With PBE, we obtain for substitutional fluorine on the oxygen site (4-fold site) in BaPbZr<sub>2</sub>O<sub>6</sub> (Pmm2) (x_F = 8.33%) a computed largest spacing between adjacent energy levels near the Fermi level of 3.561 eV and a computed gap between the highest occupied and lowest unoccupied levels of 0.000 eV.

With LDA, we obtain for WMoTe<sub>4</sub> (P-6m2) a computed largest spacing between adjacent energy levels near the Fermi level of 0.712 eV and a computed gap between the highest occupied and lowest unoccupied levels of 0.712 eV.

With r2SCAN+D3(BJ), we obtain for a neutral vacancy on the selenium sublattice (site 1 of 4) in WMoS<sub>2</sub>Se<sub>2</sub> (P3m1) (cell size N<sub>atoms</sub> = 36) a computed largest spacing between adjacent energy levels near the Fermi level of 0.314 eV and a computed gap between the highest occupied and lowest unoccupied levels of 0.314 eV. In the lab, WMoS2Se2 (alloy, P63/mmc) shows an optical gap of 1.74 eV (nanostructure, UV-Vis absorbance).

Calculations on neutral platinum on the titanium site in TiPtSi (I-4m2) (biaxial ε<sub>∥</sub> = -0.8%, (001) plane in the ordered lattice's basis, cell size 24 atoms) with HSE06 yield a computed largest spacing between adjacent energy levels near the Fermi level of 0.327 eV and a computed gap between the highest occupied and lowest unoccupied levels of 0.167 eV.

Calculations on a neutral vacancy on the antimony sublattice in a sheet of BiSbTe<sub>3</sub> (cell size N<sub>atoms</sub> = 20) with HSE06 (remark: doubtful: the cell, or its vacuum, may be too small for this result) yield a computed largest spacing between adjacent energy levels near the Fermi level of 1.160 eV, a net μ<sub>spin</sub> per cell of 0.499 Bohr magnetons and a maximum site-projected spin moment of 0.052 Bohr magnetons.

With B3LYP, we obtain for neutral chromium on the magnesium site in MgCr<sub>2</sub>O<sub>4</sub> (I4<sub>1</sub>/amd) (cell size N<sub>atoms</sub> = 28) a computed largest spacing between adjacent energy levels near the Fermi level of 2.399 eV, a computed gap between the highest occupied and lowest unoccupied levels of 2.399 eV, a net μ<sub>spin</sub> per cell of 4 Bohr magnetons and a maximum site-projected spin moment of 2.879 Bohr magnetons. In the lab, MgCr2O4 (Fd-3m) shows a band gap of 3.47 eV (nanostructure, UV-vis absorbance).

With r2SCAN, we obtain for substitutional antimony on the silicon site in alpha-cristobalite SiO<sub>2</sub> (P4<sub>1</sub>2<sub>1</sub>2) (x_Sb = 12.5%) a computed largest spacing between adjacent energy levels near the Fermi level of 3.111 eV and a computed gap between the highest occupied and lowest unoccupied levels of 1.214 eV. Experimentally, undoped SiO2 (phase not stated) has a band gap of 9.0 eV (indirect).

Calculations on a neutral O vacancy (6-fold site) in hexagonal La2O3 (P-3m1) (30-atom cell) with PBE0@PBE yield a computed largest spacing between adjacent energy levels near the Fermi level of 4.070 eV and a computed gap between the highest occupied and lowest unoccupied levels of 1.882 eV. As measured, undoped La2O3 (P-3m1) has a band gap of 6.0 eV (indirect, approximate).